Calculated properties

crystal	space group	system	method	remark	result	measured
ZrGeSi4N8	Pm	-	DFT-PBE	-	a-axis length 7.922 Å; lattice parameter b 3.030 Å; c 7.957 Å; density 3.831 g/cc; ⟨dNN⟩ 1.772 Å; conventional-cell β 118.2 degrees	-
HfZnNa2O4	C2/m	-	PBE0	-	calculated Eg 5.40 eV	-
ordered Cd0.75Zn0.25Se	Pc	-	DFT-PBEsol	-	E_form -0.58 eV/atom	-
Al2InAs3	P3m1	-	PBE+D4	-	G_VRH 34.89 GPa; polycrystalline Young's modulus (Hill) 88.96 GPa; C11 118.7 GPa; C12 42.14 GPa; C13 35.26 GPa	-
WTaS2Se2	P3m1	-	PBE+D3(BJ)	-	E_form -0.86 eV/atom	-
quartz (silica)	P3_221	-1% strain applied along the [0001] axis	DFT-PBEsol	-	calculated minimum direct band gap 6.007 eV	unstrained SiO2 (P42/mnm): optical gap = 8.75 eV (single crystal, 290 K, optical absorption threshold)
ordered Sc0.5In0.5N	P4/mmm	-	optB88-vdW	without LO-TO splitting	maximum zone-center phonon frequency (no LO-TO splitting) 496 cm-1	-
AlNa3SiSe	Ima2	-	DFT-PBEsol	-	directional harmonic mean hole mass ⟨1/mh*⟩⁻¹ 0.879 m₀	-
NaNO2	Imm2	-3.6% biaxial strain in the (100) plane	DFT-PBEsol	-	maximum distance from O to its first-shell neighbors 1.266 Å; ε⊥ (normal to the (100) plane) 4.147 %	-
molybdenum ditelluride	-	two-dimensional structure, -1.2% equibiaxial in-plane strain	DFT-HSE06	-	calculated Eg 1.66 eV	-
chalcopyrite cadmium tin arsenide	-	-	r²SCAN+D3(BJ)	-	cell volume per atom 27.9 Å³/atom	-
magnesium hafnate	C2/m	-	TPSS	-	calculated Eg 3.98 eV	-
SnVSe4	P2/m	-	DFT-HSE06	-	total magnetic moment per atom 0.00 μB/atom	-
AlIn5P4As2	Cm	-	DFT-PBEsol	-	cell volume per atom 25.4 Å³/atom	-
In2NAs	R3m	-	DFT-PBEsol	-	minimum optical phonon frequency ω_min at the Γ point (imaginary modes negative) 46.46 cm-1	-
Al3Cu	P-6m2	-	DFT-PBEsol	-	density 4.054 g/cc; ⟨dNN⟩ 2.636 Å; a-axis length 2.804 Å; c 8.693 Å; average distance from the Cu site to its 6 nearest neighbors 2.580 Å	-
copper(I) iodide	P4/nmm	under uniaxial strain of +2% in the [110] direction, other dimensions fixed	PET-OMAD-S+D3(BJ) (machine-learned potential)	-	total energy per atom referenced to zero strain 1.274 meV atom⁻¹; σ (uniaxial, tension positive) 0.863 GPa	-
MoIrSiGe	Pmm2	-	DFT-r2SCAN	-	maximum distance from Si to its first-shell neighbors 3.089 Å	-
isoferroplatinum (FePt3)	-	-	DFT-PBE	not the ground state	minimum optical phonon frequency ω_min at the Γ point (imaginary modes negative) 102.2 cm-1	-
ordered Sb2S1.5Se1.5	Pm	-	PET-MAD-S 1.6+D3(BJ) (machine-learned potential)	-	minimum optical phonon frequency ω_min at the Γ point (imaginary modes negative) 23.24 cm-1	-
GaInS3	R3c	biaxial ε∥ = +1.6%, (0001) plane	DFT-PBE	-	a-axis length 6.548 Å; c 17.13 Å; density 4.396 g/cc; maximum distance from S to its first-shell neighbors 2.710 Å; ε⊥ (normal to the (0001) plane) -1.125 %	-
face-centered cubic copper	-	-	DFT-PBE	-	density 8.826 g/cc; ⟨dNN⟩ 2.567 Å; a-axis length 3.630 Å; average distance from the Cu site to its 12 nearest neighbors 2.567 Å	density = 8.96 g/cm³ (cubic, 298 K), a = 3.615 Å (ccp)
Ti3S4Se2	P-3m1	-	rVV10	-	density 3.849 g/cc; ⟨dNN⟩ 2.471 Å; a-axis length 3.484 Å; c 17.64 Å; average distance from the Ti site to its 6 nearest neighbors 2.491 Å	-
AlInPSb	R3m	biaxial ε∥ = -2.4%, (0001) plane	DFT-PBE	-	calculated Eg 0.00 eV	-